Calculated properties

At the LDA level, UCoAs2 (P4/nmm) (remark: doubtful) shows a computed band gap of 0.00 eV. According to PBEsol, Zn7InN2 (P4/mmm) has a computed band gap of 0.00 eV. At the PBEsol+D3(BJ) level, Xe (No. 194) shows a computed band gap of 6.06 eV. Measurements on Xe (Fm-3m) find a band gap of 9.3 eV (exciton series limit in absorption and reflection). According to r2SCANh, Y3ScGa4O12 (Pm) (on the lattice of Y3ScAl4O12) has a computed band gap of 6.59 eV. According to HSE06, ordered AlP$_{0.625}$As$_{0.375}$ (No. 38) (ordered, space group Amm2, 38% unlike pairs) has a computed band gap of 2.06 eV. At the HSE06 level, Tl2VSCl5 (I4mm) (+1% biaxial strain in the (001) plane) shows a computed band gap of 2.03 eV. According to QSGW, gahnite (ZnAl$_2$O$_4$) has a computed band gap of 7.99 eV. At the SCAN0 level, CsKNb$_2$O$_6$ (No. 38) (at the lattice parameters of RbKNb$_2$O$_6$) shows a computed band gap of 4.81 eV. According to HSE06, MnRu$_2$In$_3$ (No. 123) has a computed band gap of 0.00 eV. At the sX-LDA level, C$_{52}$H$_{46}$Se$_4$ (No. 2) shows a computed band gap of 2.35 eV. According to mBJ, Pb$_2$GeO$_4$ (No. 139) has a computed band gap of 2.61 eV. According to MGGAC, ScNiO$_3$ (No. 161) has a computed band gap of 0.00 eV. According to r2SCAN+D3(BJ)-ATM, C7H8Cl2O4 (C2) (at 8 GPa) has a computed band gap of 3.81 eV. At the r2SCAN+D3(BJ) level, NiS$_2$ (No. 186) (-2.4% strain applied along the [11$\bar{2}$0] axis) shows a computed band gap of 0.00 eV. In the lab, unstrained NiS2 (Pa-3) shows a band gap of 0.27 eV. According to PBEsol, K$_2$AgAuS$_2$ (No. 187) (ordered, space group P$\bar{6}$m2, 0% unlike pairs) has a computed band gap of 0.00 eV. According to LAK, CdSnBr$_6$ (No. 148) has a computed band gap of 1.65 eV. According to r2SCAN, Al$_3$B$_3$Sb$_4$As$_2$ (No. 156) has a computed band gap of 0.00 eV. According to PBEsol, Fe$_4$Co$_3$ (No. 139) (external pressure of 8 GPa) has a computed band gap of 0.00 eV. According to HSE06, Sn$_3$P$_4$ (No. 215) ((111) in-plane biaxial strain of +1.6%) has a computed band gap of 1.42 eV. According to RS-DDH, Mg$_2$In$_2$O$_5$ (No. 194) has a computed band gap of 3.61 eV. At the LDA level, BaCuSb (No. 194) (under biaxial strain of +1.5% in the (10$\bar{1}$0) plane, other dimensions fixed) shows a computed band gap of 0.00 eV. At the HSE06 level, ZrRu$_3$N$_4$ (No. 65) shows a computed band gap of 0.00 eV. At the PBEsol level, LiYPo2 (R-3m) shows a computed band gap of 0.55 eV. According to r2SCAN+SOC, Ti$_2$Rh (No. 139) (external pressure of 7.5 GPa) has a computed band gap of 0.00 eV. As measured, Ti2Rh (phase not stated) at ambient pressure has a band gap of 0 eV (a metal, no gap). According to PBEsol+DMFT, Hf$_2$MoMn$_3$ (No. 166) has a computed band gap of 0.00 eV. At the optB86b-vdW level, C7H5NS5 (P-1) shows a computed band gap of 0.99 eV. According to HSE06, TaW$_2$Se$_4$Te$_2$ (No. 156) has a computed band gap of 0.00 eV. According to r2SCAN, Pt2Cu3Ga2 (R3m) (+3% uniaxial strain along [0001], other dimensions held) has a computed band gap of 0.00 eV. According to SCAN, MgRuO$_4$ (No. 141) has a computed band gap of 0.00 eV. According to LDA, CsAgF4 (P4/mmm) (on the lattice of CsCuF4) has a computed band gap of 0.00 eV. According to AM05, Cu$_2$ZnO$_4$ (No. 88) has a computed band gap of 0.69 eV. According to HSE06, Cu$_2$HgGeSe$_3$Te (No. 8) (remark: doubtful) has a computed band gap of 0.45 eV.